r²SCAN+D3(BJ) predicts that Ga2InPd2Sc (No. 164) has an enthalpy of formation of -0.67 eV per atom. vdW-DF2 predicts that 2H-SiC (P63mc) (-1.5% uniaxial strain along [0001]) has a calculated direct gap Eg,dir of 4.115 eV. As measured, unstrained SiC (cubic, F-43m) has a smallest direct gap of 6.0 eV (300 K). OFR2 predicts that Cu8Ni3Co (No. 164) has a net spin moment of 0.23 μ_B/atom. r2SCAN predicts that Ca2V2O7 (P-1) has an enthalpy of formation of -3.02 eV per atom. Experimentally, Ca2V2O7 (P-1) has a formation enthalpy of -3083 kJ/mol, or -2.905 eV/atom (298 K, Kubaschewski's thermochemical tables).